Computed values

PET-OMat-S (machine-learned potential) predicts that GeSi₃C₃Sn in P3m1 has a volume per atom of 14 Å³/atom.

SCAN predicts that Pt2Li3AgH4 in C2 has a DOS within ~0.4 eV of E_F of 0.115 states/eV per atom.

PBEsol predicts that neutral interstitial C (Cᵢ) in TaC in P6₃mc (cell size N_atoms = 32) has a DOS within ~0.4 eV of E_F of 0.344 states/eV per atom.

LDA gives the (010) surface of W3GeSi5 in Fmm2 (13.7 Å film) an E_vac − E_F of 4.5 eV.

r2SCAN predicts that a neutral Hf-site vacancy (VHf) in Hf₂N₂O in I4/mmm (cell size N_atoms = 25) has a total magnetization of the cell of 4.002 μB.

LDA gives ScTaO₄ in I4̄m2 (remark: doubtful: it includes the strain energy of another functional's geometry) a formation energy per atom of -3.6 eV per atom.

LDA gives a Hf substitutional on Sn (HfSn) in Ba₂SnTiO₆ in Fm3̄m (1 of 4 replaced) (remark: doubtful: it includes the strain energy of another functional's geometry) an energy of substitution of -6.3 eV.

PBE predicts that the (112̄0) face of Cd₂Hg₂S₃Se in P3m1 (6.4 Å slab) has a valence band maximum below the vacuum level of 5.9 eV.

LDA predicts that HgZnTe₂ in R3m has a formation energy per atom of -0.3 eV per atom.

PBEsol predicts that AuAg₃ in R3̄m has an a-axis length of 2.873 Å, a unit-cell parameter c of 28.04 Å, a mass density of 12.94 g/cm^3, a mean nearest-neighbour distance of 2.858 Å and a smallest interatomic separation of 2.853 Å.

PBEsol predicts that a (001) film of TiGeSi (about 9 Å thick (on the ordered crystal's own axes)) has an a-axis length of 4.839 Å, a unit-cell edge length b of 4.839 Å, a mean nearest-neighbour distance of 2.526 Å and a separation of the outermost nuclei along the surface normal of 6.822 Å.

revPBE predicts that the (101̄0) face of TaW₂ in P3̄m1 (7.9 Å slab) (remark: doubtful: it includes the strain energy of another functional's geometry) has a surface energy per unit area of 3.3 J m-2.

PBEsol gives the (1 0 0) face of GaAl in Cmmm (18.2 Å slab) an E_vac − E_F of 4.2 eV.

PBE+D4 predicts that Al₂AsSb in Pmn2₁ has a volume per atom of 26 Å³/atom.

LDA gives TiNbN₂ in I4₁/amd a DOS within ~0.4 eV of E_F of 0.477 states/eV per atom.

LDA predicts that a Sb substitutional on Si (SbSi) in thortveitite (Sc₂Si₂O₇) (1 of 6 replaced) has a total magnetization of the cell of 1 μB and a largest atomic spin magnetic moment of 0.294 μB.

PBE predicts that Y substituting for Hf in HfO2 in P42/nmc (under +0.75% of biaxial strain in the (001) plane, 1 in 8) has a total magnetization of the cell of 0.998 μB and a largest atomic spin magnetic moment of 0.070 μB.

LDA gives the (112̄0) face of NaBiS₂ in R3̄m (4.0 Å slab) a calculated smallest direct gap of 2.394 eV. As measured, NaBiS2 (alloy, Fm-3m) has a band gap of 1.4 eV (nanostructure, optical absorption).

PBE+D3(BJ) gives a neutral Li interstitial in H2CdO2 in P-3m1 (30-atom cell, from the pure elements) a defect formation enthalpy ΔH_f of -0.7 eV.

PBEsol gives Cu₃Se₂ in Cmm2 an a-axis length of 5.336 Å, a unit-cell edge length b of 5.363 Å and a unit-cell parameter c of 5.692 Å.

PBE predicts that a neutral Zn-on-Sn antisite in Zn2SnGeO6 in R3 (40-atom cell) has a calculated widest DOS gap near the Fermi level E_F of 1.272 eV and a calculated E_LUMO − E_HOMO of 0.000 eV.

PBE predicts that a Cd substitutional on Sb (CdSb) (5-fold site) in a sheet of Sb₂S₃ (12.5% Cd doping) has a separation of the outermost nuclei along the surface normal of 5.266 Å, a mean dopant-site bond length (CN = 5) of 2.697 Å and a relative change in area per atom of -6.385 %.

SevenNet-0 (machine-learned potential) gives a neutral Hf antisite on the Ti site (HfTi) in Hf₃Ti₂Ga₃ in P6₃/mcm (supercell size: 32 atoms, reference: pure elements) a defect formation enthalpy ΔH_f of 0.3 eV.

r2SCAN predicts that a sheet of HfZr3S2Se4Te2 has a formation energy per atom of -1.5 eV per atom.